## L10 AuCu
DFT-r2SCAN results
remark: doubtful: the k-mesh, or the interpolation on it, may be too coarse
cell parameter a: 2.808 Å
c-axis lattice parameter: 3.688 Å
longest Cu bond length in the first coordination shell: 2.808 Å
measured: a = 2.8, c = 3.67 Å (X-ray diffraction)

## MgLaCuP2 (P3m1), -1.6% biaxial strain in the (11-20) plane
DFT-r2SCAN results
cell parameter a: 4.109 Å
c-axis lattice parameter: 6.812 Å
mass per unit volume: 4.750 g/cc
average nearest-neighbor distance: 2.549 Å
minimum distance from Cu to its nearest neighbors: 2.450 Å
longest Cu bond length in the first coordination shell: 2.558 Å

## VF5 (vanadium fluoride) (Cc), at 2 GPa
r2SCAN+D3(BJ) results
remark: doubtful: two programs disagree under rVV10
cell parameter a: 7.192 Å
cell parameter along the b axis: 5.834 Å
minimum distance from F to its nearest neighbors: 1.698 Å
volume change: -10.22 %

## K2CuIrH6 (potassium copper iridium hydride) (P-3m1), +1% biaxial strain in the (0001) plane
DFT-HSE06 results
cell parameter a: 5.791 Å
c-axis lattice parameter: 4.994 Å
mass per unit volume: 3.893 g/cc
average nearest-neighbor distance: 1.957 Å
minimum distance from Ir to its nearest neighbors: 1.682 Å
longest Ir bond length in the first coordination shell: 1.682 Å

## intermetallic Mg2AgZn2Hg (C2/m), +2.25% biaxial strain in the (001) plane
DFT-PBEsol results
cell parameter a: 9.410 Å
cell parameter along the b axis: 5.284 Å
c-axis lattice parameter: 5.496 Å
mass per unit volume: 7.314 g/cc
average nearest-neighbor distance: 2.817 Å
minimum distance from Mg to its nearest neighbors: 3.113 Å

## HfCuGaAl (Pmmm)
DFT-r2SCAN results
cell parameter a: 3.916 Å
cell parameter along the b axis: 3.948 Å
c-axis lattice parameter: 4.051 Å
mass per unit volume: 8.981 g/cc
average nearest-neighbor distance: 2.780 Å

## Li3PTeSe3 (Cm), -0.75% biaxial strain in the (100) plane
DFT-r2SCAN results
cell parameter a: 8.621 Å
cell parameter along the b axis: 8.537 Å
c-axis lattice parameter: 6.676 Å
mass per unit volume: 3.554 g/cc
average nearest-neighbor distance: 2.367 Å
minimum distance from Te to its nearest neighbors: 2.460 Å

## Hg2Zn3Se4Te (R3m), -1% biaxial strain in the (0001) plane
DFT-r2SCAN results
cell parameter a: 4.167 Å
c-axis lattice parameter: 52.30 Å
mass per unit volume: 6.593 g/cc
average nearest-neighbor distance: 2.531 Å
minimum distance from Hg to its nearest neighbors: 2.632 Å
longest Hg bond length in the first coordination shell: 2.649 Å

## NbVF6 (niobium vanadium fluoride) (I4/mmm)
DFT-PBEsol results
cell parameter a: 5.642 Å
c-axis lattice parameter: 7.915 Å
mass per unit volume: 3.398 g/cc
average nearest-neighbor distance: 1.980 Å
minimum distance from F to its nearest neighbors: 1.972 Å
longest F bond length in the first coordination shell: 2.005 Å

## La2Cr2O3S2 (I4/mmm)
DFT-r2SCAN results
remark: not the ground state
cell parameter a: 4.068 Å
c-axis lattice parameter: 17.99 Å
mass per unit volume: 5.509 g/cc
average nearest-neighbor distance: 2.322 Å

## NaYSeTe (I212121), +1.6% biaxial strain in the (001) plane
DFT-r2SCAN results
cell parameter a: 7.623 Å
cell parameter along the b axis: 7.680 Å
c-axis lattice parameter: 9.242 Å
mass per unit volume: 3.909 g/cc
average nearest-neighbor distance: 2.846 Å
minimum distance from Te to its nearest neighbors: 2.982 Å

## intermetallic V2In (I4/mmm), -1.5% uniaxial strain along [001]
DFT-r2SCAN results
cell parameter a: 3.196 Å
c-axis lattice parameter: 9.252 Å
mass per unit volume: 7.613 g/cc
average nearest-neighbor distance: 2.621 Å
minimum distance from In to its nearest neighbors: 2.853 Å
longest In bond length in the first coordination shell: 3.196 Å

## RhCoP (rhodium cobalt phosphide) (F-43m)
DFT-r2SCAN results
cell parameter a: 5.327 Å
mass per unit volume: 8.472 g/cc
average nearest-neighbor distance: 2.307 Å

## YTlSe2 (R-3m)
DFT-PBEsol results
cell parameter a: 4.105 Å
c-axis lattice parameter: 22.84 Å
mass per unit volume: 6.746 g/cc
average nearest-neighbor distance: 2.950 Å
average distance from Y to its 6 nearest neighbors: 2.851 Å
measured: a = 4.2, c = 23.26 Å (α-NaFeO2 type); YTlSe2 (monoclinic): density 6.34 g/cm³ (X-ray)

## AgAlSe2 (silver aluminum selenide) (P3m1), -0.75% uniaxial strain along [1-100]
DFT-HSE06 results
cell parameter a: 3.704 Å
c-axis lattice parameter: 7.155 Å
mass per unit volume: 5.690 g/cc
average nearest-neighbor distance: 2.539 Å
minimum distance from Al to its nearest neighbors: 2.508 Å
longest Al bond length in the first coordination shell: 2.618 Å
measured: unstrained AgAlSe2 (chalcopyrite, I-42d): density 5.07 g/cm³ (X-ray)

## Sr2Bi2O7 (strontium bismuth oxide) (Imma), +0.5% biaxial strain in the (010) plane
DFT-HSE06 results
cell parameter a: 7.813 Å
cell parameter along the b axis: 10.73 Å
c-axis lattice parameter: 7.910 Å
mass per unit volume: 7.060 g/cc
average nearest-neighbor distance: 2.143 Å
minimum distance from Sr to its nearest neighbors: 2.409 Å

## Al7As2Sb5 (R3m)
DFT-HSE06 results
cell parameter a: 4.268 Å
c-axis lattice parameter: 73.18 Å
mass per unit volume: 4.089 g/cc
average nearest-neighbor distance: 2.579 Å
minimum distance from As to its nearest neighbors: 2.470 Å
longest As bond length in the first coordination shell: 2.567 Å

## AlO (aluminum oxide) (Imm2)
DFT-r2SCAN results
cell parameter a: 2.952 Å
cell parameter along the b axis: 8.292 Å
c-axis lattice parameter: 4.762 Å
mass per unit volume: 2.449 g/cc
average nearest-neighbor distance: 1.807 Å
average distance from Al to its 3 nearest neighbors: 1.812 Å

## ScAgF4 (P4/mmm)
DFT-r2SCAN results
cell parameter a: 3.584 Å
c-axis lattice parameter: 5.902 Å
mass per unit volume: 5.013 g/cc
average nearest-neighbor distance: 2.211 Å
average distance from Sc to its 8 nearest neighbors: 2.151 Å

## GaAlP2 (Pmm2)
DFT-r2SCAN results
cell parameter a: 3.863 Å
cell parameter along the b axis: 11.59 Å
c-axis lattice parameter: 5.461 Å
mass per unit volume: 3.234 g/cc
average nearest-neighbor distance: 2.363 Å

## Sn2Si2CGe3 (Amm2)
DFT-r2SCAN results
cell parameter a: 3.855 Å
cell parameter along the b axis: 7.931 Å
c-axis lattice parameter: 11.27 Å
mass per unit volume: 5.047 g/cc
average nearest-neighbor distance: 2.282 Å
minimum distance from Ge to its nearest neighbors: 2.343 Å

## K3Ag2AuF6 (potassium silver gold fluoride) (C2/m)
DFT-r2SCAN results
remark: doubtful: two programs disagree under PBEsol
cell parameter a: 6.520 Å

## Ba2Ag5LaSe5S (Cm), -1% biaxial strain in the (010) plane
DFT-r2SCAN results
cell parameter a: 14.27 Å
cell parameter along the b axis: 4.434 Å
c-axis lattice parameter: 11.47 Å
mass per unit volume: 6.330 g/cc
average nearest-neighbor distance: 2.728 Å
minimum distance from Ba to its nearest neighbors: 3.276 Å

## intermetallic IrPt2 (C2/m)
DFT-PBEsol results
cell parameter a: 4.757 Å
cell parameter along the b axis: 8.240 Å
c-axis lattice parameter: 2.761 Å
mass per unit volume: 21.93 g/cc
average nearest-neighbor distance: 2.725 Å
average distance from Ir to its 12 nearest neighbors: 2.747 Å